Computed values

formula	space group	case	method	remark	result	measured
CaSnO3	P4/mbm	-	r²SCANh	-	calculated bandgap 3.7 eV	CaSnO3 (Pnma): optical gap 4.44 eV (at an unstated temperature)
GaAlPSb	P3m1	-	r²SCAN	-	a 4.101 Å; c lattice constant 6.792 Å; density ρ 4.187 g/cm3; mean nearest-neighbor separation 2.454 Å	-
CaYSe2	P6_3/mmc	-	MS0	-	formation energy -1.9 eV per atom	-
CsRbK2Sr4Bi4	I4mm	-	DD-PBE0	-	calculated bandgap 1.2 eV	-
NiAg4	Immm	on the lattice of AuAg4	r²SCAN	-	DOS within ~0.2 eV of EF 0.561 states/eV per atom; Hill-averaged shear modulus GH 19.26 GPa; isotropic Young's modulus in the Voigt–Reuss–Hill (VRH) scheme 52.88 GPa; νH 0.373; speed of sound (longitudinal, polycrystalline) 3.177 km s⁻¹; shear sound speed (polycrystalline) 1.431 km s⁻¹	-
Co3CuAl3	R3m	-	SevenNet-0 (machine-learned potential)	-	volume per atom 13 Å3/atom	-
Cu4IrNiAl6	P4mm	-	GGA-PBEsol	-	DOS within ~0.4 eV of EF 0.259 states/eV per atom	-
Au3AsSe4	P-43m	-	DFT-LDA	-	volume per atom 24 Å3/atom	-
La3Cu4Sn4	I-43m	-	SevenNet-l3i5 (machine-learned potential)	-	formation energy -0.5 eV per atom	-
KInI3	R3	-	PET-MAD-S 1.6+D3(BJ) (machine-learned potential)	-	Hill-averaged shear modulus GH 5.23 GPa; isotropic Young's modulus in the Voigt–Reuss–Hill (VRH) scheme 14.03 GPa; C11 24.03 GPa; C12 13.66 GPa; C13 11.94 GPa; C33 15.50 GPa	-
Ag4Cd5Al	P4/mmm	-	MS-B86bl	doubtful	DOS within ~0.2 eV of EF 0.305 states/eV per atom	-
ordered GeS0.25Se0.75	Pm	-1% uniaxial strain along [010]	r²SCAN+rVV10	-	a 4.562 Å; lattice constant b 3.717 Å; c lattice constant 10.88 Å; density ρ 5.036 g/cm3; mean nearest-neighbor separation 2.499 Å; shortest bond length from Se to its first coordination sphere 2.541 Å	-
Ge2Bi2S5	Cm	-	HSE	-	calculated bandgap 1.0 eV	-
AuAsF6	Fm-3m	-	r²SCAN	-	a 8.415 Å; density ρ 4.301 g/cm3; mean nearest-neighbor separation 1.841 Å	-
Cs2ScAgH6	Fm-3m	-	r²SCAN	-	effective mass of electrons 1.31 m_e	-
Zr2Ti2CrN5	Cm	spins parallel	WC	-	largest local spin magnetic moment μ_spin 2.004 Bohr magnetons	-
InGa5P2Sb4	P3m1	-	DFT-LDA	doubtful: it includes the strain energy of another functional's geometry	formation energy -0.1 eV per atom	-
TiFeSi	P6_3/mmc	on the lattice of TiFeGe	GGA-PBEsol	doubtful	magnetic moment 0.0 μ_B/atom	-
Zr8C4O	P-4m2	+1.5% biaxial strain in the (001) plane	r²SCAN	-	a 4.706 Å; c lattice constant 9.491 Å; density ρ 6.272 g/cm3; mean nearest-neighbor separation 2.268 Å; shortest bond length from C to its first coordination sphere 2.192 Å; longest C bond length in the first coordination shell 2.357 Å	-
ordered SnS0.2Se0.8	C2/m	-	SevenNet-0 (machine-learned potential)	-	Hill-averaged shear modulus GH 19.20 GPa; isotropic Young's modulus in the Voigt–Reuss–Hill (VRH) scheme 50.95 GPa; νH 0.327; speed of sound (longitudinal, polycrystalline) 3.604 km s⁻¹; shear sound speed (polycrystalline) 1.829 km s⁻¹; elastic-constant Debye temperature TD 202.9 K	-
hexagonal TaSi2	-	+1.5% biaxial strain in the (0001) plane	r²SCAN	-	DOS within ~0.2 eV of EF 0.316 states/eV per atom; strain energy Es 8.375 meV atom⁻¹; mean in-plane stress σ∥ (positive = tensile) 6.048 GPa	-
Ti2V2CN3	Cmmm	-	GGA-PBEsol	-	formation energy -1.4 eV per atom	-
V15Co	Cmmm	-	HSE	doubtful: it includes the strain energy of another functional's geometry	formation energy 0.0 eV per atom	-
Li2AgAsSeS3	Cm	+2.4% biaxial strain in the (100) plane	HSE12	-	calculated bandgap 2.8 eV	-